Calculated properties

[LAK] CaMgNH (space group C2, monoclinic): average electron effective mass = 1.29 m0
[HSE03] Ge2V2Te5 (space group P-3m1, trigonal): max. atomic spin moment m_s = 2.097 μB
[DFT-LDA] GaAl2N3 (space group Pm, monoclinic): theoretical E_gap = 3.1 eV [observed: GaAl2N3 (alloy, P63mc): band gap = 4.87 eV (film, optical transmittance and reflectance)]
[GGA-PBEsol] Ni3Fe (space group Pmmn, orthorhombic), [100], [001] shear strain component = +4.5%: total magnetic moment per atom = 1.1 μB/atom [observed: unstrained Ni3Fe (Pm-3m): saturation moment per atom = 1.183 μB (magnetic induction)]